In the lab, unstrained GaAs (F-43m) shows a volume of 22.59 Å³/atom (diffraction). At the DFT-PBEsol level, zinc-blende GaAs (space group F-43m) (ε_biax = -1% in the (110) plane) shows a mean atomic volume of 22.4 Å^3/atom.
According to DFT-r2SCAN, NbMo2 (space group P-3m1) (+1.2% biaxial strain in the (0001) plane) has a mean atomic volume of 16.5 Å^3/atom.
At the DFT (LDA) level, MnZnO2 (space group P-6m2) (remark: not the ground state) shows a mean density of states in a window of roughly ±0.2 eV centred on EF of 0.279 states/eV per atom, a ⟨vF⟩ of 3.125 10⁵ m/s, a spin polarization around the Fermi energy of 20.53 % and a maximum atom-resolved spin moment of 4.153 μ_B.
Experimentally, LiTaO3 (R3c) has a volume of 10.57 Å³/atom (293 K, diffraction). At the PET-MAD-S 1.6 (machine-learned potential) level, ferroelectric LiTaO3 (space group R3c) shows a mean atomic volume of 10.5 Å^3/atom.
Measurements on unstrained MgO (Fm-3m) find a band gap of 7.77 eV (reflectance). At the GW (G0W0 from PBE) level, MgO (space group Fm-3m) (+3% uniaxial strain along [111], other dimensions held) shows a calculated band gap of 6.40 eV.
According to DFT-PBEsol, Ga6AlSb7 (space group Imm2) (6 GPa) has a harmonic mean of the directional hole effective masses of 0.102 m₀.
According to rigid-ion Morse (force field), Ba2ZrTiO6 (space group Fm-3m) (ε_biax = -2% in the (001) plane) (remark: without LO-TO splitting) has a highest Γ-point phonon frequency of 900 cm⁻¹.
According to rigid-ion Morse (force field), SnGe2SiO8 (space group C2/m) (-0.5% uniaxial strain parallel to [001]) has a mean atomic volume of 9.7 Å^3/atom.
At the DFT (LDA) level, a sheet of SnSSe (remark: doubtful) shows an E_vac − E_CBM of 5.29 eV.
At the DFT-PBE level, Cu2SnP2Cl2 (space group Fmm2) shows a calculated density of 3.944 g cm⁻³, an average nearest-neighbour interatomic distance of 2.346 Å, a unit cell dimension a of 6.521 Å, a b lattice parameter of 7.503 Å, a lattice constant c of 13.04 Å and a mean Sn-site bond distance (CN = 4) of 2.768 Å.
According to DFT-r2SCAN, Al2B3P5 (space group R3m) has a formation energy of -0.33 eV per atom.
According to DFT-PBEsol, Pb2Si6CGe7 (space group P3m1) (1.5 GPa) has a volumetric strain of -2.005 %.